Calculations on C2H12Ga2N2 (space group #14) with HSE06+D3 yield a calculated band gap of 6.07 eV. Calculations on Au2SiTe3 (space group #8) with hybrid DFT (HSE06) yield a calculated band gap of 0.00 eV. Calculations on CPb2Sc4 (space group #139) with hybrid DFT (HSE06) yield a calculated band gap of 0.00 eV. With DFT-LDA, we obtain for InSe (space group C2/m) (+1% uniaxial strain along [100]) a calculated band gap of 1.00 eV. In the lab, unstrained InSe (R3m) shows a band gap of 1.35 eV (at an unstated temperature, from exciton peaks in transmission). Calculations on Pd2Ru3Sc6 (space group #71) with PBEsol+DMFT yield a calculated band gap of 0.00 eV. With DFT (r2SCAN), we obtain for TiVAl (space group I4mm) (on the lattice of CoVAl) a calculated band gap of 0.00 eV. With r2SCAN+rVV10, we obtain for AlGaNi2Sn (space group #8) a calculated band gap of 0.00 eV. With PBE0, we obtain for C16H10ZnN4O2 (space group #2) (at a pressure of 2 GPa) a calculated band gap of 4.01 eV. Calculations on F6SiSr (space group #148) with hybrid DFT (HSE06) (remark: doubtful: it relaxed to a cell whose proportions differ from the given one's by over 8%) yield a calculated band gap of 9.53 eV. Calculations on Co5Ir (space group #189) (applied [1-100]–[0001] shear of +3.6%) with LDA (VWN) yield a calculated band gap of 0.00 eV. Calculations on Pt6SnTa (space group #123) with rSCAN yield a calculated band gap of 0.00 eV. Calculations on Pb2AlNbO6 (space group Fm-3m) with DD-r2SCANH yield a calculated band gap of 3.91 eV. Calculations on Ge4MnS5 (space group #79) (spins antiparallel between neighbouring (101) planes) with hybrid DFT (HSE06) yield a calculated band gap of 0.84 eV. Calculations on C14H12O8S4 (space group #2) with GW (G0W0@r2SCAN) yield a calculated band gap of 2.91 eV. With hybrid DFT (HSE06), we obtain for MoO6Sr3 (space group #14) (-1% (100) biaxial strain) a calculated band gap of 3.71 eV. Calculations on CaGa2Sb (space group P4/mmm) with r2SCAN+SOC yield a calculated band gap of 0.00 eV. With HSEsol, we obtain for InNiPd3Sn (space group #156) a calculated band gap of 0.00 eV. With DFT (PBEsol), we obtain for Ge7S2Se2Te3 (space group R-3m) (remark: doubtful: the gap is so narrow that the bands may be crossed or inverted) a calculated band gap of 0.02 eV. With DFT (r2SCAN), we obtain for AlAs2In2P (space group #164) a calculated band gap of 0.00 eV. Calculations on BeHgMgS3 (space group #44) with hybrid DFT (HSE06) yield a calculated band gap of 2.58 eV. Calculations on Br3FH2Sc2 (space group #156) (applied [11-20]–[0001] shear of +4.5%) with evGW@r2SCAN yield a calculated band gap of 5.79 eV. Calculations on Rh4ScZnZr2 (space group #166) (+3% (11-20) biaxial strain) with rMS-RPBEl yield a calculated band gap of 0.00 eV. With hybrid DFT (HSE06), we obtain for AgAl6Cu2Pt (space group #156) a calculated band gap of 0.00 eV. With DFT (PBEsol), we obtain for O6PbSrTi2 (space group #123) (using the BaSrTi2O6 cell parameters) a calculated band gap of 1.87 eV. When Pb0.5Sr0.5TiO3 (alloy) is measured, the optical gap is 3.55 eV (film).